Relaxed structures from a DFT study of Ta on Al's site in Y3Al5O12 (Ia-3d)

They can include metastable forms and reference structures, such as a clean host or a free molecule. Learned potentials proposed many of the starting structures, and made any amorphous part.

A periodic cell (Al19O48TaY12, atomic moments summing to 1.6 μB), relaxed in r2SCAN with forces of up to 0.21 eV/Å left:
80
Lattice="6.0052 6.0052 -6.0052 6.0052 6.0052 6.0052 6.0052 -6.0052 -6.0052" pbc="T T T"
O 11.618 0.686 -10.094
Al 10.491 -0.003 -8.935
O 13.237 2.408 -8.638
O 9.348 1.212 -8.377
Al 12.017 3.001 -7.514
O 8.413 3.382 -7.216
O 7.786 -0.4 -6.618
O 6.679 -4.05 -6.398
O 11.409 1.776 -6.403
O 12.615 4.217 -6.38
Al 9.005 -1.517 -6.009
Al 6.008 -0.001 -6.007
Y 9.002 1.486 -6.012
Al 9.085 4.474 -6.002
Y 15.023 4.511 -6.023
Ta 18.002 5.995 -6.014
O 6.652 1.741 -5.641
O 10.217 -0.375 -5.412
O 13.781 6.373 -5.371
O 7.938 5.573 -5.264
O 8.412 -2.633 -4.782
O 14.414 2.641 -4.789
O 9.651 3.329 -4.796
Y 6.031 -2.945 -4.486
Al 6.026 2.901 -4.475
Y 12.014 2.993 -4.526
O 6.377 -0.603 -4.209
O 12.375 0.63 -4.248
O 11.622 5.399 -4.231
O 8.637 1.213 -3.606
O 15.404 4.79 -3.594
O 9.379 7.232 -3.598
O 7.22 3.583 -3.376
O 13.228 8.406 -3.374
O 4.798 2.357 -3.338
Y 10.492 -0.021 -3.053
Al 3.004 -3.001 -3.003
Y 4.518 0.005 -2.984
Al 7.516 -0.004 -2.993
Al 3.005 3.003 -3.005
Al 9.01 3.003 -3.004
Y 7.523 6.024 -2.956
Al 10.504 6.01 -3.015
Y 13.506 5.999 -3.023
O 13.222 3.644 -2.668
O 4.79 -2.399 -2.632
O 10.801 2.424 -2.633
O 8.639 -1.229 -2.413
O 2.617 1.215 -2.414
O 9.381 4.794 -2.403
O 6.399 0.607 -1.776
O 5.643 5.377 -1.763
O 11.643 6.607 -1.8
Y 6.005 3.013 -1.485
Al 11.997 3.094 -1.528
Y 11.984 8.952 -1.516
O 8.364 2.684 -1.211
O 3.605 3.364 -1.219
O 9.605 8.635 -1.228
O 10.066 0.45 -0.755
O 4.236 -0.365 -0.634
O 7.803 6.379 -0.598
O 11.371 4.26 -0.367
Al 6.007 0 -0.001
Y 3.002 1.498 0.012
Al 8.924 1.539 -0.004
Y 9.018 4.523 0.005
Al 6.006 6.006 -0.002
Al 9.014 7.522 0.001
O 5.404 1.79 0.371
O 6.609 4.23 0.394
O 11.337 10.041 0.401
O 10.235 6.405 0.608
O 9.604 2.627 1.209
Al 6.002 3.006 1.506
O 8.673 4.796 2.367
O 4.781 3.595 2.629
Al 7.531 6.012 2.921
Al 3.003 3.002 3.001
O 6.408 5.319 4.077

A periodic cell (Al19O48TaY12, charge +1, net moment 1 μB), relaxed in DD-RSH-CAM:
80
Lattice="6.0052 6.0052 -6.0052 6.0052 6.0052 6.0052 6.0052 -6.0052 -6.0052" pbc="T T T"
O 11.649 0.667 -10.098
Al 10.494 -0.004 -8.943
O 13.234 2.425 -8.633
O 9.351 1.205 -8.394
Al 12.006 2.994 -7.508
O 8.423 3.373 -7.218
O 7.791 -0.38 -6.604
O 6.659 -4.087 -6.366
O 11.419 1.781 -6.383
O 12.6 4.201 -6.367
Al 9 -1.503 -6.011
Al 6.007 -0.004 -6.008
Y 8.989 1.496 -6.021
Al 9.077 4.475 -6.024
Y 14.932 4.465 -6.027
O 6.616 1.759 -5.647
O 10.21 -0.365 -5.416
O 7.856 5.62 -5.418
O 13.787 6.356 -5.411
O 8.432 -2.629 -4.785
O 14.425 2.634 -4.801
O 9.618 3.35 -4.799
Y 6.037 -2.928 -4.481
Al 6.005 2.926 -4.488
Y 11.999 2.986 -4.508
O 6.374 -0.593 -4.204
O 12.376 0.603 -4.247
O 11.638 5.412 -4.225
O 8.651 1.203 -3.595
O 15.398 4.796 -3.594
O 9.366 7.206 -3.604
O 7.209 3.586 -3.385
O 13.222 8.409 -3.374
O 4.795 2.378 -3.343
Y 10.494 -0.041 -3.113
Y 4.508 0.007 -2.994
Al 7.511 0.001 -2.993
Al 3.004 2.999 -3.005
Al 9.009 2.999 -3.005
Al 10.507 5.997 -3.017
Y 13.511 5.991 -3.017
Y 7.525 6.04 -2.897
O 13.224 3.619 -2.667
O 4.797 -2.412 -2.636
O 10.81 2.412 -2.625
O 8.653 -1.208 -2.406
O 2.621 1.201 -2.417
O 9.368 4.795 -2.416
O 6.381 0.586 -1.786
O 5.643 5.395 -1.764
O 11.644 6.591 -1.807
Y 6.019 3.012 -1.503
Al 12.014 3.072 -1.523
Y 11.982 8.927 -1.529
O 8.4 2.649 -1.211
O 3.593 3.364 -1.209
O 9.587 8.627 -1.226
O 4.231 -0.358 -0.6
O 10.162 0.378 -0.592
O 7.809 6.363 -0.594
O 11.403 4.239 -0.364
Al 6.007 -0.004 -0.003
Y 3.086 1.533 0.016
Al 8.941 1.523 0.014
Y 9.029 4.502 0.01
Al 6.007 6.002 -0.003
Al 9.019 7.502 0
O 5.419 1.797 0.357
O 6.599 4.216 0.372
O 11.359 10.085 0.355
O 10.227 6.378 0.592
O 9.595 2.625 1.208
Al 6.012 3.004 1.497
O 8.668 4.793 2.383
O 4.784 3.572 2.623
Al 7.525 6.002 2.932
Al 3.004 2.999 3
Al 9.009 2.999 3
O 6.369 5.331 4.087
Ta 6.007 6.001 6.002

A periodic cell (Al19O48TaY12, charge -1, net moment 1 μB), relaxed in DD-RSH-CAM with forces of up to 0.13 eV/Å left:
80
Lattice="6.0052 6.0052 -6.0052 6.0052 6.0052 6.0052 6.0052 -6.0052 -6.0052" pbc="T T T"
O 11.348 0.777 -10.067
Al 10.426 -0.02 -8.871
O 13.272 2.445 -8.606
O 9.284 1.184 -8.332
Al 12.03 2.996 -7.518
O 8.469 3.336 -7.245
O 7.785 -0.397 -6.583
O 6.634 -4.077 -6.543
O 11.438 1.776 -6.4
O 12.614 4.204 -6.366
Al 9.195 4.423 -6.09
Al 9.018 -1.507 -6.002
Al 6.004 -0.007 -5.997
Y 8.993 1.471 -6.006
Y 14.997 4.506 -5.998
Ta 6.134 6.115 -5.826
O 6.615 1.781 -5.658
O 8.015 5.47 -5.46
O 10.228 -0.36 -5.431
O 13.784 6.364 -5.392
O 8.459 -2.594 -4.76
O 14.434 2.648 -4.794
O 9.683 3.307 -4.833
Y 6.117 -3.056 -4.505
Al 6.011 2.947 -4.49
Y 12.019 2.976 -4.531
O 6.39 -0.566 -4.205
O 12.367 0.606 -4.209
O 11.617 5.423 -4.229
O 8.667 1.206 -3.6
O 15.36 4.781 -3.556
O 9.416 7.251 -3.576
O 7.228 3.546 -3.394
O 13.211 8.421 -3.359
O 4.803 2.394 -3.347
Y 7.465 6.076 -3.17
Al 3.018 -3.011 -3.018
Y 4.526 -0.003 -2.994
Al 7.532 0.005 -2.999
Y 10.524 0.011 -2.984
Al 2.999 2.994 -2.985
Al 9.006 3.018 -3.019
Al 10.494 6.006 -3.004
Y 13.479 6.001 -3.016
Al 9.03 9.019 -2.985
O 10.786 2.443 -2.659
O 13.2 3.649 -2.694
O 4.812 -2.433 -2.643
O 8.669 -1.194 -2.39
O 2.639 1.212 -2.441
O 9.362 4.798 -2.439
O 6.415 0.607 -1.789
O 5.644 5.374 -1.781
O 11.647 6.585 -1.796
Al 11.971 3.127 -1.569
Y 6.015 3.02 -1.498
Y 12.031 9.011 -1.507
O 8.404 2.654 -1.217
O 3.582 3.362 -1.204
O 9.625 8.661 -1.196
O 4.301 -0.369 -0.658
O 10.152 0.392 -0.595
O 7.806 6.385 -0.544
O 11.385 4.248 -0.368
Al 6.017 0.015 -0.009
Al 8.956 1.523 0.014
Y 9.017 4.524 -0.018
Al 6.028 6.003 -0.013
Al 9.02 7.518 0.002
Y 2.974 1.496 0.103
O 5.438 1.806 0.37
O 6.602 4.221 0.379
O 11.388 10.162 0.406
O 10.236 6.394 0.594
O 9.523 2.663 1.205
Al 6.008 3.014 1.509
O 8.673 4.803 2.406
O 4.812 3.615 2.654
Al 7.531 6.005 2.97
O 6.418 5.357 4.165

A periodic cell (Al19O48TaY12), relaxed in DD-RSH-CAM with forces of up to 0.12 eV/Å left:
80
Lattice="6.0052 6.0052 -6.0052 6.0052 6.0052 6.0052 6.0052 -6.0052 -6.0052" pbc="T T T"
O 11.448 0.578 -10.09
Al 10.427 -0.065 -8.861
O 13.255 2.437 -8.608
O 9.321 1.184 -8.36
Al 12.019 3.003 -7.508
O 8.457 3.336 -7.244
O 6.583 -4.085 -6.569
O 7.785 -0.387 -6.583
O 11.433 1.78 -6.391
O 12.605 4.213 -6.365
Al 9.153 4.421 -6.069
Al 9.009 -1.503 -5.996
Al 6.003 0.003 -5.99
Y 8.994 1.473 -6.002
Y 14.998 4.506 -5.988
O 6.609 1.786 -5.643
O 10.219 -0.361 -5.41
O 7.924 5.441 -5.425
O 13.796 6.367 -5.401
O 8.443 -2.603 -4.76
O 14.426 2.645 -4.794
O 9.655 3.315 -4.821
Y 6.106 -3.018 -4.507
Al 6.017 2.959 -4.476
Y 12.013 2.989 -4.528
O 6.386 -0.581 -4.2
O 12.371 0.603 -4.218
O 11.624 5.427 -4.225
O 8.649 1.211 -3.59
O 15.348 4.766 -3.553
O 9.407 7.249 -3.568
O 7.218 3.579 -3.368
O 13.221 8.421 -3.36
O 4.8 2.402 -3.343
Al 3.024 -3.015 -3.014
Y 4.517 0.006 -2.992
Al 7.519 0.005 -2.99
Y 10.509 0.017 -3.017
Al 2.99 2.991 -2.981
Al 8.996 3.023 -3.015
Al 10.507 6.014 -3.001
Y 13.486 6.007 -3.016
Y 7.506 6.104 -3.018
O 10.772 2.451 -2.668
O 13.195 3.65 -2.689
O 4.816 -2.429 -2.649
O 8.664 -1.192 -2.385
O 2.637 1.214 -2.426
O 9.361 4.815 -2.427
O 6.392 0.601 -1.782
O 11.649 6.599 -1.791
O 5.645 5.38 -1.75
Al 11.946 3.149 -1.584
Y 6.012 3.013 -1.487
Y 12.028 8.992 -1.499
O 8.408 2.662 -1.204
O 3.577 3.356 -1.189
O 9.624 8.665 -1.191
O 4.255 -0.361 -0.625
O 10.19 0.41 -0.589
O 7.81 6.387 -0.58
O 11.385 4.255 -0.36
Al 6.008 0.014 -0.001
Al 8.964 1.528 0.012
Y 9.019 4.52 0.005
Al 6.02 6.003 0.004
Al 9.021 7.519 0.006
Ta 0.135 0.136 0.136
Y 2.987 1.498 0.101
O 5.425 1.804 0.381
O 6.607 4.222 0.388
O 11.422 10.19 0.41
O 10.228 6.393 0.603
O 9.585 2.637 1.213
Al 6.011 3.015 1.514
O 8.667 4.799 2.402
O 4.814 3.619 2.661
Al 3.026 3.026 3.027
Al 7.534 6.017 2.959
O 6.416 5.416 4.184

A periodic cell (Al19O48TaY12, charge -1, net moment 3 μB), relaxed in DD-RSH-CAM:
80
Lattice="6.0052 6.0052 -6.0052 6.0052 6.0052 6.0052 6.0052 -6.0052 -6.0052" pbc="T T T"
O 11.497 0.771 -9.981
Al 10.455 -0.009 -8.869
O 13.26 2.45 -8.626
O 9.299 1.194 -8.337
Al 12.023 2.999 -7.526
O 8.457 3.366 -7.217
O 7.782 -0.402 -6.587
O 6.749 -3.975 -6.506
O 11.438 1.773 -6.41
O 12.6 4.206 -6.372
Al 9.01 -1.517 -6.003
Al 6.001 -0.002 -6.001
Y 8.988 1.475 -6.006
Al 9.162 4.445 -6.028
Y 15.019 4.507 -6.005
Ta 6.114 6.108 -5.893
O 6.624 1.772 -5.652
O 10.218 -0.363 -5.429
O 13.786 6.364 -5.395
O 8.048 5.501 -5.275
O 8.458 -2.615 -4.766
O 14.432 2.648 -4.8
O 9.686 3.294 -4.816
Y 6.062 -3.05 -4.518
Al 6.004 2.945 -4.493
Y 12.019 2.979 -4.533
O 6.379 -0.576 -4.208
O 12.37 0.612 -4.232
O 11.613 5.427 -4.235
O 8.659 1.207 -3.594
O 15.382 4.799 -3.562
O 9.398 7.249 -3.565
O 7.219 3.546 -3.383
O 13.22 8.422 -3.361
O 4.8 2.387 -3.344
Y 7.494 6.053 -3.073
Al 3.013 -3.006 -3.008
Y 4.52 -0.003 -2.995
Al 7.524 -0.001 -3.003
Y 10.516 0.004 -3
Al 3.003 3.002 -2.998
Al 9.011 3.01 -3.011
Al 10.496 6.012 -3.009
Y 13.489 6.007 -3.028
O 13.21 3.672 -2.713
O 4.801 -2.424 -2.647
O 10.808 2.446 -2.642
O 2.634 1.21 -2.457
O 8.661 -1.203 -2.408
O 9.368 4.796 -2.429
O 6.405 0.598 -1.791
O 5.646 5.354 -1.757
O 11.65 6.589 -1.802
Al 12.001 3.144 -1.56
Y 6.008 3.013 -1.495
Y 12.018 9.011 -1.503
O 8.398 2.664 -1.214
O 3.586 3.361 -1.213
O 9.607 8.654 -1.209
O 4.269 -0.365 -0.657
O 10.12 0.391 -0.667
O 7.808 6.376 -0.574
O 11.364 4.26 -0.369
Al 6.008 0.009 -0.012
Y 2.955 1.488 0.048
Al 8.956 1.518 -0.006
Y 9.021 4.518 -0.009
Al 6.02 5.998 -0.007
Al 9.015 7.519 -0.005
O 5.434 1.801 0.365
O 6.605 4.218 0.387
O 11.341 10.109 0.384
O 10.228 6.399 0.593
O 9.551 2.636 1.205
Al 6.007 3.007 1.509
O 8.673 4.797 2.388
O 4.806 3.601 2.647
Al 7.526 6.001 2.948
Al 3.017 3.012 3.01
O 6.4 5.338 4.112

A periodic cell (Al19O48TaY12, net moment 2 μB), relaxed in HSE06:
80
Lattice="6.0052 6.0052 -6.0052 6.0052 6.0052 6.0052 6.0052 -6.0052 -6.0052" pbc="T T T"
O 11.653 0.688 -10.069
Al 10.499 0.01 -8.928
O 13.237 2.416 -8.631
O 9.349 1.219 -8.366
Al 12.018 3.003 -7.505
O 8.418 3.394 -7.199
O 7.791 -0.38 -6.603
O 6.72 -4.082 -6.384
O 11.412 1.786 -6.388
O 12.617 4.213 -6.363
Al 9.008 -1.505 -6.004
Al 6.01 0.005 -6
Y 9.002 1.499 -6.003
Al 9.083 4.493 -5.983
Y 14.981 4.507 -6.026
Ta 6.012 6.01 -5.999
O 6.634 1.771 -5.64
O 10.216 -0.361 -5.405
O 13.778 6.379 -5.363
O 7.996 5.636 -5.224
O 8.418 -2.628 -4.781
O 14.416 2.645 -4.784
O 9.659 3.333 -4.788
Y 6.031 -2.945 -4.482
Al 6.01 2.941 -4.481
Y 12.013 2.992 -4.502
O 6.37 -0.597 -4.201
O 12.377 0.636 -4.238
O 11.628 5.406 -4.22
O 8.64 1.22 -3.604
O 15.401 4.808 -3.586
O 9.399 7.247 -3.57
O 7.216 3.596 -3.377
O 13.228 8.415 -3.36
O 4.799 2.373 -3.337
Al 3.008 -2.997 -2.997
Y 4.513 0.014 -2.98
Al 7.514 0.006 -2.993
Y 10.493 -0.014 -3.038
Al 3.008 3.008 -2.997
Al 9.013 3.007 -2.996
Y 7.534 6.031 -2.957
Al 10.511 6.011 -3.001
Y 13.512 6.003 -3.013
O 13.226 3.644 -2.657
O 4.799 -2.399 -2.634
O 10.81 2.417 -2.615
O 8.628 -1.229 -2.422
O 2.625 1.208 -2.408
O 9.386 4.795 -2.39
O 6.396 0.611 -1.775
O 5.649 5.379 -1.756
O 11.656 6.611 -1.792
Y 6.013 3.023 -1.49
Al 12.017 3.075 -1.513
Y 11.998 8.96 -1.513
O 8.37 2.681 -1.205
O 3.61 3.371 -1.211
O 9.609 8.646 -1.211
O 10.034 0.378 -0.764
O 4.247 -0.362 -0.632
O 7.811 6.376 -0.59
O 11.391 4.244 -0.354
Al 6.01 0.006 0.006
Y 3.043 1.51 0.033
Al 8.945 1.523 -0.01
Y 9.024 4.516 0.009
Al 6.01 6.01 0.005
Al 9.019 7.521 0.01
O 5.408 1.802 0.37
O 6.614 4.23 0.393
O 11.308 10.097 0.39
O 10.235 6.396 0.61
O 9.61 2.622 1.207
Al 6.008 3.013 1.511
O 8.677 4.797 2.372
O 4.79 3.601 2.638
Al 7.527 6.006 2.934
Al 3.008 3.008 3.008
O 6.373 5.327 4.074

A periodic cell (Al19O48TaY12, charge -2, net moment 2 μB), relaxed in HSE06:
80
Lattice="6.0052 6.0052 -6.0052 6.0052 6.0052 6.0052 6.0052 -6.0052 -6.0052" pbc="T T T"
O 11.609 0.66 -10.152
Al 10.498 0 -8.965
O 13.211 2.378 -8.663
O 9.36 1.212 -8.385
Al 12.021 3.005 -7.522
O 8.477 3.369 -7.217
O 7.794 -0.398 -6.612
O 6.669 -4.146 -6.408
O 11.408 1.788 -6.408
O 12.58 4.215 -6.38
Y 15.161 4.552 -6.089
Al 9.01 -1.513 -5.999
Al 6.021 0.01 -6.017
Al 12.002 0.015 -5.998
Y 9.01 1.49 -5.992
Al 9.054 4.492 -6.007
Al 12.022 5.996 -5.993
O 6.69 1.742 -5.63
O 10.221 -0.372 -5.441
O 7.867 5.605 -5.345
O 13.753 6.382 -5.324
O 8.386 -2.654 -4.808
O 14.432 2.646 -4.788
O 9.633 3.353 -4.795
Y 5.991 -3.032 -4.516
Y 12.026 3.004 -4.518
Al 6.054 2.832 -4.417
O 12.388 0.684 -4.268
O 6.378 -0.59 -4.206
O 11.612 5.402 -4.22
O 8.653 1.22 -3.587
O 9.356 7.205 -3.629
O 15.379 4.795 -3.535
O 13.231 8.425 -3.361
O 4.83 2.306 -3.27
O 7.236 3.574 -3.35
Al 2.993 -2.992 -2.993
Y 4.545 -0.005 -2.973
Al 7.536 -0.001 -2.998
Al 3.014 3.014 -3.015
Al 9.021 2.992 -2.993
Y 7.496 5.99 -3.034
Al 10.498 6.014 -3.004
Y 13.5 6.019 -3.004
Y 10.56 -0.08 -2.857
O 4.806 -2.403 -2.652
O 13.222 3.627 -2.654
O 10.802 2.468 -2.638
O 8.603 -1.256 -2.438
O 2.659 1.23 -2.435
O 9.363 4.804 -2.405
O 6.424 0.595 -1.762
O 5.658 5.385 -1.78
O 11.639 6.569 -1.792
Y 6.003 3.034 -1.463
Al 12.012 3.046 -1.515
Y 11.931 9.156 -1.455
O 9.573 8.601 -1.259
O 8.315 2.736 -1.178
O 3.604 3.357 -1.203
O 9.98 0.614 -0.747
O 4.227 -0.348 -0.623
O 7.809 6.374 -0.596
O 11.39 4.225 -0.349
Y 2.976 1.491 -0.017
Al 8.838 1.589 0.047
Y 9.041 4.544 -0.005
Al 9.016 7.534 -0.004
O 5.414 1.801 0.368
O 6.602 4.245 0.416
O 10.251 6.421 0.594
O 11.259 9.977 0.616
O 9.578 2.657 1.228
Al 6.005 3.009 1.528
O 8.742 4.829 2.306
O 4.748 3.569 2.591
Al 7.596 6.055 2.827
Al 2.995 2.993 2.991
O 6.621 5.261 3.969
Ta 5.838 5.832 5.833

A periodic cell (Al19O48TaY12, net moment 2 μB), relaxed in DD-RSH-CAM:
80
Lattice="6.0052 6.0052 -6.0052 6.0052 6.0052 6.0052 6.0052 -6.0052 -6.0052" pbc="T T T"
O 11.654 0.678 -10.063
Al 10.5 0.012 -8.925
O 13.235 2.432 -8.633
O 9.347 1.217 -8.376
Al 12.017 3.002 -7.504
O 8.436 3.393 -7.195
O 7.793 -0.378 -6.588
O 6.705 -4.068 -6.377
O 11.427 1.787 -6.385
O 12.605 4.208 -6.36
Al 9.008 -1.504 -6.003
Al 6.01 0.005 -6
Y 8.998 1.502 -6.005
Al 9.089 4.493 -5.98
Y 14.978 4.506 -6.032
O 6.622 1.768 -5.641
O 10.212 -0.356 -5.417
O 13.776 6.375 -5.375
O 8.003 5.639 -5.241
O 8.434 -2.631 -4.784
O 14.43 2.648 -4.787
O 9.649 3.33 -4.789
Y 6.036 -2.935 -4.481
Al 6.007 2.936 -4.484
Y 12.011 2.989 -4.502
O 6.369 -0.583 -4.198
O 12.374 0.623 -4.238
O 11.631 5.42 -4.217
O 8.645 1.217 -3.589
O 15.4 4.811 -3.569
O 9.396 7.244 -3.555
O 7.213 3.579 -3.379
O 13.225 8.428 -3.355
O 4.802 2.383 -3.334
Al 3.008 -2.997 -2.997
Y 4.511 0.014 -2.976
Al 7.515 0.006 -2.993
Y 10.491 -0.02 -3.037
Al 3.009 3.008 -2.997
Al 9.013 3.008 -2.996
Y 7.536 6.034 -2.956
Al 10.512 6.011 -3.001
Y 13.515 6.001 -3.018
O 13.224 3.633 -2.66
O 4.803 -2.413 -2.637
O 10.814 2.436 -2.615
O 8.63 -1.229 -2.438
O 2.625 1.205 -2.424
O 9.383 4.8 -2.405
O 6.396 0.596 -1.777
O 5.651 5.393 -1.756
O 11.659 6.599 -1.796
Y 6.016 3.026 -1.491
Al 12.019 3.08 -1.511
Y 11.99 8.953 -1.512
O 8.38 2.684 -1.204
O 3.596 3.368 -1.207
O 9.592 8.646 -1.21
O 10.025 0.375 -0.753
O 4.25 -0.361 -0.619
O 7.814 6.373 -0.577
O 11.404 4.248 -0.353
Ta 0.007 0.005 0.006
Al 6.01 0.006 0.006
Y 3.05 1.51 0.036
Al 8.938 1.521 -0.013
Y 9.028 4.514 0.013
Al 6.011 6.01 0.006
Al 9.018 7.52 0.01
O 5.422 1.807 0.368
O 6.6 4.227 0.392
O 11.322 10.085 0.382
O 10.232 6.394 0.595
O 9.591 2.621 1.202
Al 6.01 3.013 1.512
O 8.679 4.799 2.383
O 4.792 3.585 2.64
Al 7.526 6.004 2.932
Al 3.008 3.007 3.008
O 6.372 5.339 4.07

A periodic cell (Al19O48TaY12, charge -2), relaxed in DD-RSH-CAM:
80
Lattice="6.0052 6.0052 -6.0052 6.0052 6.0052 6.0052 6.0052 -6.0052 -6.0052" pbc="T T T"
O 11.627 0.583 -10.108
Al 9.02 -2.985 -9.019
Al 10.49 -0.029 -8.935
O 13.212 2.389 -8.664
O 9.367 1.212 -8.397
Al 12.004 3.003 -7.538
O 8.52 3.387 -7.255
O 7.798 -0.383 -6.587
O 6.703 -4.154 -6.422
O 11.408 1.793 -6.422
O 12.562 4.206 -6.392
Y 15.08 4.506 -6.127
Al 9.007 -1.506 -5.997
Al 11.998 0.008 -6.011
Y 8.989 1.506 -6.015
Al 9.006 4.499 -6.007
Al 12.015 5.993 -6.001
O 6.647 1.781 -5.631
O 10.209 -0.359 -5.439
O 13.776 6.367 -5.382
O 7.893 5.671 -5.306
O 8.41 -2.648 -4.799
O 14.437 2.64 -4.805
O 9.593 3.357 -4.802
Y 6.007 -3.07 -4.531
Y 12.013 3 -4.527
Al 6.013 2.891 -4.435
O 12.386 0.672 -4.319
O 6.372 -0.571 -4.221
O 11.621 5.411 -4.234
O 8.652 1.209 -3.574
O 9.385 7.212 -3.596
O 15.329 4.802 -3.458
O 13.242 8.431 -3.369
O 4.837 2.318 -3.262
O 7.222 3.568 -3.347
Y 4.54 -0.005 -2.985
Al 7.516 0 -3.014
Al 9.013 2.989 -3.003
Y 7.512 6.021 -2.972
Al 10.507 5.994 -3.005
Y 13.495 6.035 -3.003
Y 10.532 -0.102 -2.944
O 4.815 -2.411 -2.684
O 13.206 3.595 -2.67
O 10.799 2.452 -2.642
O 8.597 -1.242 -2.456
O 2.686 1.244 -2.475
O 9.361 4.792 -2.419
O 6.407 0.57 -1.771
O 5.655 5.381 -1.753
O 11.645 6.479 -1.787
Y 6.016 3.015 -1.465
Al 12.02 3.022 -1.519
Y 11.985 9.264 -1.412
O 9.55 8.602 -1.263
O 8.369 2.684 -1.189
O 3.599 3.36 -1.188
O 4.206 -0.352 -0.607
O 10.108 0.52 -0.634
O 7.818 6.363 -0.596
O 11.405 4.188 -0.34
Ta 11.949 11.748 -0.109
Y 3.006 1.513 -0.011
Al 8.907 1.549 0.032
Y 9.048 4.522 -0.003
Al 12.02 6.015 -0.016
Al 9.023 7.524 -0.014
O 5.435 1.796 0.371
O 6.597 4.228 0.402
O 10.239 6.4 0.577
O 11.08 10.053 0.745
O 9.578 2.644 1.22
Al 6.014 3.005 1.534
O 8.71 4.839 2.318
O 4.762 3.6 2.584
Al 7.597 6.108 2.796
Al 3.017 2.989 2.99
Al 9.006 3.008 2.996
O 6.542 5.526 3.974

A periodic cell (Al19O48TaY12, charge -2, net moment 2 μB), relaxed in DD-RSH-CAM with forces of up to 0.11 eV/Å left:
80
Lattice="6.0052 6.0052 -6.0052 6.0052 6.0052 6.0052 6.0052 -6.0052 -6.0052" pbc="T T T"
O 11.609 0.657 -10.133
Al 10.498 0.003 -8.954
O 13.208 2.394 -8.665
O 9.353 1.212 -8.398
Al 12.017 3 -7.521
O 8.495 3.374 -7.216
O 7.795 -0.401 -6.596
O 6.665 -4.127 -6.407
O 11.42 1.787 -6.404
O 12.558 4.209 -6.377
Y 15.166 4.549 -6.095
Al 9.009 -1.518 -6
Al 6.02 0.01 -6.019
Al 12 0.012 -5.997
Y 9.001 1.489 -5.996
Al 9.066 4.492 -6.005
Al 12.022 5.996 -5.992
O 6.674 1.745 -5.637
O 10.214 -0.37 -5.462
O 7.89 5.601 -5.345
O 13.75 6.381 -5.334
O 8.398 -2.658 -4.808
O 14.449 2.648 -4.792
O 9.624 3.347 -4.798
Y 5.989 -3.031 -4.514
Y 12.027 2.995 -4.518
Al 6.05 2.829 -4.421
O 12.389 0.671 -4.272
O 6.375 -0.574 -4.205
O 11.613 5.413 -4.22
O 8.652 1.218 -3.573
O 9.357 7.203 -3.61
O 15.382 4.798 -3.513
O 7.232 3.554 -3.35
O 13.225 8.444 -3.357
O 4.837 2.313 -3.268
Y 4.546 0.001 -2.972
Al 7.535 -0.002 -2.999
Al 3.018 3.013 -3.016
Al 9.019 2.991 -2.994
Y 7.5 5.99 -3.03
Al 10.497 6.008 -3.004
Y 13.497 6.021 -3.008
Y 10.553 -0.081 -2.848
O 4.808 -2.414 -2.653
O 13.223 3.615 -2.659
O 10.803 2.486 -2.636
O 8.602 -1.254 -2.453
O 2.659 1.229 -2.458
O 9.36 4.802 -2.417
O 6.422 0.577 -1.764
O 5.662 5.394 -1.779
O 11.64 6.549 -1.796
Y 6.007 3.035 -1.464
Al 12.014 3.054 -1.517
Y 11.931 9.171 -1.458
O 9.565 8.603 -1.259
O 8.324 2.735 -1.175
O 3.591 3.351 -1.201
O 9.97 0.606 -0.734
O 4.231 -0.345 -0.614
O 7.812 6.372 -0.58
O 11.402 4.223 -0.345
Y 2.978 1.49 -0.014
Al 8.836 1.585 0.044
Y 9.043 4.545 -0.002
Al 9.015 7.536 -0.008
O 5.431 1.806 0.365
O 6.586 4.239 0.41
O 10.249 6.422 0.575
O 11.267 9.966 0.609
O 9.557 2.658 1.225
Al 6.003 3.01 1.528
O 8.745 4.835 2.312
O 4.753 3.555 2.6
Al 7.594 6.051 2.824
Al 2.995 2.993 2.992
Al 8.997 3.016 3.01
O 6.609 5.279 3.958
Ta 5.849 5.843 5.842

A periodic cell (Al19O48TaY12, charge +1, atomic moments summing to 0.8 μB), relaxed in r2SCAN:
80
Lattice="6.0052 6.0052 -6.0052 6.0052 6.0052 6.0052 6.0052 -6.0052 -6.0052" pbc="T T T"
O 11.639 0.681 -10.098
Al 10.486 0.004 -8.939
O 13.236 2.412 -8.628
O 9.347 1.221 -8.378
Al 12.005 2.994 -7.507
O 8.397 3.394 -7.22
O 7.78 -0.379 -6.615
O 6.618 -4.158 -6.399
O 11.397 1.779 -6.391
O 12.611 4.213 -6.376
Al 8.994 -1.504 -6.013
Al 12.008 0.001 -6.01
Y 8.995 1.498 -6.016
Al 9.072 4.487 -6.01
Y 14.918 4.492 -6.036
O 6.614 1.774 -5.651
O 10.212 -0.373 -5.408
O 13.768 6.375 -5.387
O 7.911 5.631 -5.311
O 8.392 -2.638 -4.798
O 14.408 2.638 -4.795
O 9.635 3.351 -4.793
Y 6.016 -2.928 -4.473
Al 6.017 2.935 -4.481
Y 11.998 2.987 -4.511
O 6.37 -0.597 -4.215
O 12.375 0.625 -4.247
O 11.627 5.397 -4.23
O 8.628 1.22 -3.617
O 15.4 4.798 -3.615
O 9.387 7.234 -3.595
O 4.785 2.381 -3.362
O 7.217 3.609 -3.389
O 13.221 8.405 -3.379
Y 10.482 -0.022 -3.073
Al 9.005 -3.001 -3.006
Y 4.504 0.012 -2.995
Al 7.504 0.007 -3
Al 9.005 3.004 -3.006
Al 15.01 3.004 -3.006
Al 10.507 6.001 -3.013
Y 13.508 5.997 -3.018
Y 7.524 6.031 -2.939
O 13.224 3.627 -2.651
O 4.79 -2.397 -2.632
O 10.793 2.4 -2.624
O 8.623 -1.226 -2.416
O 2.611 1.21 -2.398
O 9.382 4.789 -2.397
O 6.384 0.61 -1.782
O 5.636 5.382 -1.766
O 11.64 6.605 -1.797
Y 6.013 3.022 -1.502
Al 11.993 3.073 -1.531
Y 11.995 8.935 -1.54
O 8.374 2.657 -1.22
O 3.603 3.37 -1.218
O 9.618 8.647 -1.213
O 10.099 0.378 -0.701
O 4.242 -0.366 -0.625
O 7.8 6.38 -0.604
O 11.396 4.234 -0.362
Al 6.002 0.002 -0.004
Ta 12.007 0.001 -0.003
Y 3.092 1.52 0.025
Al 8.938 1.522 -0.002
Y 9.014 4.507 0.002
Al 12.008 6.006 -0.004
Al 9.017 7.511 0.001
O 5.399 1.796 0.364
O 6.613 4.229 0.38
O 11.392 10.165 0.386
O 10.231 6.386 0.602
O 9.614 2.615 1.207
Al 6.004 3.013 1.496
O 8.664 4.787 2.365
O 4.774 3.597 2.617
Al 7.526 6.003 2.926
Al 9.006 3.004 2.999
O 6.371 5.327 4.084
